r2SCAN+D3(BJ)-ATM gives Ca3AlO4F (space group I4/mcm) (at the lattice parameters of Sr3AlO4F) (remark: without LO-TO splitting) a top optical phonon of 703 cm⁻¹.

DFT (LDA) gives K2MgGeSe4 (space group I-42m) (+1.2% biaxial strain in the (110) plane) an energy relative to the unstrained cell of 1.437 meV/atom and a mean in-plane stress, positive in tension of 0.738 GPa.

HISS gives BaSiF6 (space group R-3m) (+2% uniaxial strain along [0001]) a lowest optical phonon at the zone centre (negative if imaginary) of 30.92 cm⁻¹.

PET-MAD-S 1.6 (machine-learned potential) predicts that Cs2MgPbCl6 (space group Fm-3m) has a lowest optical phonon at the zone centre (negative if imaginary) of -32.31 cm⁻¹.

DFT-PBEsol gives SnO2 (space group Pnma) (at the lattice parameters of PbO2) a lowest optical phonon at the zone centre (negative if imaginary) of -40.51 cm⁻¹.

hybrid DFT (HSE06) gives ordered CdS0.75Te0.25 (space group Cm) (uniaxial ε_[100] = -1.5%, ε_⊥ = 0) a computed smallest direct gap of 1.357 eV, an energy relative to the unstrained cell of 1.531 meV/atom and a uniaxial stress, positive in tension of -1.184 GPa.

hybrid DFT (HSE06) gives ScGa3InN5 (space group Imm2) (remark: doubtful: the cell and its end members may not have kept one structure) an energy of mixing from Sc4InN5 and Ga4InN5 in the Immm structure of 26.04 meV/atom.

DFT (r2SCAN) gives Ca2Zn2AsS2Cl (space group Imm2) a mean electron mass of 0.25 electron masses.

PBEsol+DMFT predicts that Sc3Ni2Ga (space group P4/mmm) has a largest lasting moment of a d shell in the paramagnet of 0.068 μB, a largest instantaneous moment of a d shell of 1.020 μB and a mass enhancement of the quasiparticles of 1.148.

hybrid DFT (HSE06) predicts that ordered MoS0.5SeTe0.5 (space group P3m1) (at the lattice parameters of Hf2SSe2Te) has a density of states within about 0.2 eV of the Fermi level of 0.527 states/eV per atom, a spin polarisation near the Fermi level of 95.26 % and a largest spin moment on one atom of 2.097 μB.

SCAN+rVV10 predicts that VSn2Se4Te2 (space group C2/m) (remark: not the ground state) has a density of states within about 0.2 eV of the Fermi level of 0.527 states/eV per atom, a spin polarisation near the Fermi level of 28.58 % and a largest spin moment on one atom of 2.046 μB.

optB88-vdW predicts that Pd3Au (space group I4/mmm) (-2.25% isotropic strain within the (100) plane) has a volume of 15.8 Å³ per atom.

vdW-DF3-opt2 predicts that V3Zn (space group Pm-3n) has a bulk modulus of 177 GPa.

SCAN predicts that LaYAuPd (space group F-43m) has a density of states within about 0.2 eV of the Fermi level of 0.660 states/eV per atom and a mean Fermi velocity of 5.447 10⁵ m/s.

DFT (r2SCAN) gives Ba2TiNbO6 (space group Fm-3m) (pressure: 2 GPa) a resistivity at 300 K of 17.8 μΩ cm.

DFT (LDA) predicts that Ag3InCu2Sn2 (space group Amm2) has a density of states within about 0.2 eV of the Fermi level of 0.230 states/eV per atom.

DFT (LDA) gives Ti5Pd (space group Cmmm) (uniaxial strain ε = +3% along [100]) a volume of 15.6 Å³ per atom.

DFT (r2SCAN) predicts that HfTaGaC (space group P-3m1) (-0.5% isotropic strain within the (11-20) plane) (remark: without LO-TO splitting) has a top optical phonon of 649 cm⁻¹.

PET-OMAD-S (machine-learned potential) predicts that Hg2ZnSeTe2 (space group Imm2) (uniaxial strain ε = -1.2% along [100]) (remark: without LO-TO splitting) has a top optical phonon of 182 cm⁻¹.

PBEsol+D3(BJ) predicts that Cd2OS (space group P3m1) (pressure: 2 GPa) (remark: without LO-TO splitting) has a top optical phonon of 440 cm⁻¹.

DFT-PBEsol predicts that Ca2InNi2 (space group Immm) (remark: without LO-TO splitting) has a top optical phonon of 205 cm⁻¹.

optB88-vdW gives CdHgSe2 (space group P3m1) (remark: without LO-TO splitting) a top optical phonon of 193 cm⁻¹.

WC predicts that Ta3Mo5 (space group Fmmm) has an energy of formation of -0.11 eV per atom.

DFT-PBEsol gives La2MnCoSi6 (space group Amm2) (-1.5% isotropic strain within the (001) plane) a volume of 16.4 Å³ per atom.

SCAN+rVV10 gives ordered AgBa0.5Sr0.5Sb (space group P-4m2) an energy of formation of -0.53 eV per atom.

DFT-PBEsol gives Sc2IrZn (space group Fm-3m) a resistivity at 300 K of 17.5 μΩ cm.

SCAN+rVV10 gives Ca2CdSO6 (space group R-3) a mean electron mass of 0.48 electron masses.

DFT (LDA) gives MgP2 (space group I4122) a mean electron mass of 0.19 electron masses.

TM predicts that KTlZn2F6 (space group Fm-3m) (remark: doubtful) has a hole mass (harmonic mean over directions) of 1.417 m_e.

r2SCAN+D3(BJ) gives MgAl2S4 (space group R-3m) a lowest optical phonon at the zone centre (negative if imaginary) of 59.89 cm⁻¹.

rev-vdW-DF2 gives ordered AgIn0.5Ga0.5Te2 (space group I-4) (pressure: 8 GPa) a computed smallest direct gap of 0.439 eV. When AgIn0.5Ga0.5Te2 (alloy, I-42d) is measured, the band gap is 1.12 eV (film, 295 K, optical absorption edge).

DFT (r2SCAN) gives NbCu5 (space group F-43m) (remark: doubtful) an electron-phonon coupling constant λ of 0.286 and an electrons' mean free path at 300 K of 4.470 nm.